Calculated properties

aluminum oxide Al32O47 [C2] | r²SCAN | formation energy from the elements -3.3 eV/atom
lead manganese oxide Pb2MnO4 [P42/mbc] | r2SCAN+U | formation energy from the elements -1.6 eV/atom
Sc6C2O2N [C2/m] | r²SCAN | formation energy from the elements -2.0 eV/atom
Cd2Te3O8 [C2] | r²SCAN | formation energy from the elements -1.2 eV/atom
Sc5SiS4 [I4/m] | r²SCAN | formation energy from the elements -1.9 eV/atom
GeSi2N2 [Cmc21] | r²SCAN | formation energy from the elements -0.7 eV/atom
zirconium tin nitride ZrSnN2 [R3m] | r2SCANh | formation energy from the elements -0.8 eV/atom
aluminum tantalum nitride AlTa7N8 [Fm-3m] | r²SCAN | formation energy from the elements -1.0 eV/atom
PbSn2PoTe2 [P3m1] | r2SCAN+rVV10 | formation energy from the elements -0.3 eV/atom
yttrium silver indium telluride Y2AgInTe4 [R3m] | r2SCAN+rVV10 | formation energy from the elements -1.1 eV/atom
Y2O2S [P63/mmc] | r²SCAN | formation energy from the elements -3.5 eV/atom
RbPO3 [P-421c] | r²SCAN | formation energy from the elements -2.4 eV/atom [experiment: RbPO3 (P21/c): formation enthalpy -2.565 eV/atom (298.15 K, National Bureau of Standards evaluation of decomposition pressures)]
VO(AsO4) [P4/n] | r2SCAN+U | formation energy from the elements -1.8 eV/atom
calcium zinc antimonide CaZnSb2 [I4/mmm] | r²SCAN | formation energy from the elements -0.6 eV/atom
NiPdS3 [P-1] | r2SCAN+rVV10 | formation energy from the elements -0.3 eV/atom
scandium telluride Sc2Te3 [C2/m] | optB86b-vdW | formation energy from the elements -1.2 eV/atom
intermetallic Y2RhAg [Fm-3m] | GGA-PBEsol | formation energy from the elements -0.6 eV/atom
AlH2SBr3 [P21] | r2SCAN+rVV10 | formation energy from the elements -0.8 eV/atom
ordered Hf0.75Ti0.25Ru [Im-3m] | r²SCAN | formation energy from the elements -0.8 eV/atom
magnesium cadmium telluride MgCd2Te3 [Cc] | r2SCAN+rVV10 | formation energy from the elements -0.7 eV/atom
lead zirconium sulfide PbZr4S7 [R-3m] | r2SCAN+rVV10 | formation energy from the elements -1.6 eV/atom
NaTiO(PO4) [Pnma] | r²SCAN | formation energy from the elements -2.8 eV/atom
AlS3O9Cl3 [P-3] | optB86b-vdW | formation energy from the elements -1.4 eV/atom
InSiAsSe [R3m] | r2SCAN+rVV10 | formation energy from the elements -0.3 eV/atom
BiZn4Sb7O16 [Pm] | r2SCAN+rVV10 | formation energy from the elements -1.5 eV/atom
SrCr2VO6 [Cmc21] | r2SCAN+U | formation energy from the elements -2.6 eV/atom
erbium cobalt boride Er4Co3B16 [Pmm2] | r²SCAN | formation energy from the elements -0.5 eV/atom
copper silver phosphide Cu2AgP6 [P21/c] | r²SCAN | formation energy from the elements -0.1 eV/atom
SiPF7 [P1] | r2SCAN+rVV10 | formation energy from the elements -3.0 eV/atom
K14TlY10Sc5S30 [C2/m] | r²SCAN | formation energy from the elements -2.1 eV/atom
magnesium zinc niobium nitride MgZnNb2N4 [R3m] | r²SCAN | formation energy from the elements -0.9 eV/atom
GeO2 [P2/m] | HSE | formation energy from the elements -1.6 eV/atom [experiment: GeO2 (phase not stated): formation enthalpy -538 kJ/mol (298 K)]